Simulation summary

Q: What does PBE give for the (100) surface plane of Li2ScInO4 (I-4m2, tetragonal) (slab thickness = 6.4 Å)?
A: The electron affinity is 2.64 eV.

Task: estimate the PBE+D3(BJ) result for the (110) surface of cubic BAs (F-43m) (6.8 Å film).
Answer: electron affinity 4.80 eV

As measured, GaSe (phase not stated) has an electron affinity of 3.35 eV.
Task: estimate the r2SCAN result for a sheet of beta-gallium monoselenide (4 layers thick).
Answer: electron affinity 3.90 eV

Q: What does PBEsol+D3(BJ) give for a sheet of SbGaSe2Te (R3m, rhombohedral) (number of layers: 1) (remark: doubtful)?
A: The electron affinity is 4.39 eV.

Task: estimate the HSE06 result for a sheet of Bi3SbSeTe5 (Cm) (3 layers) (remark: doubtful).
Answer: electron affinity 4.31 eV

Task: estimate the PBEsol result for the (100) surface plane of Ti2CO2 (I-4m2, tetragonal) (slab thickness = 8.2 Å).
Answer: electron affinity 4.01 eV

Q: What does PBEsol give for a sheet of ordered In0.5Ga0.5Se (remark: doubtful)?
A: The electron affinity is 4.40 eV.

Q: What does PBE+D3(BJ) give for the (100) surface plane of GaAl2AsSb2 (Imm2, orthorhombic) (slab thickness = 8.5 Å)?
A: The electron affinity is 4.09 eV.

Task: estimate the r2SCAN result for the (001) surface plane of BaCuO2 (barium cuprate) (Cmcm, orthorhombic) (slab thickness = 8.0 Å).
Answer: electron affinity 2.91 eV

Task: estimate the PBE result for the (0001) surface plane of ordered Sn0.5Ge0.5 (R-3m, rhombohedral) (hydrogen-terminated film, 7.2 Å thick).
Answer: electron affinity 4.60 eV

Q: What does PBEsol give for the (100) surface plane of Ge2Si (Imma, orthorhombic) (hydrogen-terminated film, 7.9 Å thick)?
A: The electron affinity is 3.39 eV.

Q: What does PBEsol give for the (100) surface plane of PbS2 (lead disulfide) (I4/mcm, tetragonal) (slab thickness = 9.1 Å)?
A: The electron affinity is 4.44 eV.

As measured, SiO2 (amorphous) has an electron affinity of 0.9 eV (300 K, approximate).
Q: What does LDA give for the (001) surface plane of alpha-cristobalite silicon(IV) oxide (slab thickness = 7.1 Å)?
A: The electron affinity is 4.91 eV.

Experimentally, LiNbO3 (R3c) has an electron affinity of 1.5 eV.
Q: What does PBEsol give for the (0001) surface plane of ilmenite-type lithium metaniobate (R-3, rhombohedral) (slab thickness = 4.7 Å)?
A: The electron affinity is 2.56 eV.

Task: estimate the PBEsol+D3 result for a sheet of SnSSe (C2/m, monoclinic) (3 layers thick).
Answer: electron affinity 5.34 eV

Q: What does r2SCAN give for a sheet of 3R-MoSSe (R3m) (1 layer) (remark: doubtful)?
A: The electron affinity is 3.67 eV.

Q: What does HSE06@PBE give for the (11-20) surface of InAlPAs (P3m1) (8.2 Å film)?
A: The electron affinity is 3.56 eV.

Q: What does SCAN give for the (001) surface plane of baddeleyite-type TaNO (slab thickness = 10.3 Å)?
A: The electron affinity is 5.10 eV.

Q: What does PBEsol give for the (11-20) surface plane of La2SSe2 (P-6m2, hexagonal) (slab thickness = 4.6 Å)?
A: The electron affinity is 3.66 eV.

Q: What does PBEsol give for the (10-10) surface plane of hexagonal-diamond germanium (P6_3/mmc, hexagonal) (hydrogen-terminated film, 3.5 Å thick)?
A: The electron affinity is 3.40 eV.

Task: estimate the PBEsol result for the (11-20) surface of InGaAs2 (P3m1) (6.3 Å film).
Answer: electron affinity 4.41 eV

Q: What does LDA give for a (11-20) film of RbSrCO3F (about 8 Å thick, with Se for the outermost O)?
A: The electron affinity is 2.66 eV.

Experimentally, CdTe (F-43m) has an electron affinity of 4.28 eV (p-type).
Task: estimate the vdW-DF result for the (110) surface plane of zinc-blende cadmium(II) telluride (slab thickness = 9.1 Å).
Answer: electron affinity 3.62 eV

Q: What does HSE06@PBE give for a sheet of Ge2PBr (Pmn2_1, orthorhombic) (number of layers: 1)?
A: The electron affinity is 4.00 eV.

Task: estimate the r2SCANh result for the (11-20) surface plane of La3YO6 (P3m1, trigonal) (slab thickness = 3.8 Å).
Answer: electron affinity 0.90 eV

Task: estimate the LDA result for a sheet of Hf3SeS5 (P31m, trigonal) (number of layers: 1).
Answer: electron affinity 5.40 eV

In the lab, GeSe (Pnma) shows an electron affinity of 4.27 eV (ionisation energy less the band gap).
Task: estimate the HSE06@PBE result for a sheet of alpha-germanium(II) selenide (Pnma, orthorhombic) (4 layers thick).
Answer: electron affinity 3.50 eV

Task: estimate the PBEsol result for the (11-20) surface plane of ordered Mg0.2Zn0.8S0.2Se0.8 (R3m, rhombohedral) (slab thickness = 8.0 Å).
Answer: electron affinity 3.72 eV

Task: estimate the LDA result for the (001) surface plane of InNbO4 (indium orthoniobate) (P2/c, monoclinic) (slab thickness = 7.7 Å).
Answer: electron affinity 4.29 eV

Task: estimate the LAK result for the (11-20) surface plane of ordered Ga0.5Al0.5Sb (R3m, rhombohedral) (slab thickness = 8.7 Å).
Answer: electron affinity 3.90 eV

Task: estimate the PBEsol result for the (010) surface plane of Si2GeC (Cm, monoclinic) (slab thickness = 3.4 Å).
Answer: electron affinity 4.09 eV

Task: estimate the optB88-vdW result for a sheet of GeSb2Te4 (R3m) (1 layer) (remark: doubtful).
Answer: electron affinity 5.07 eV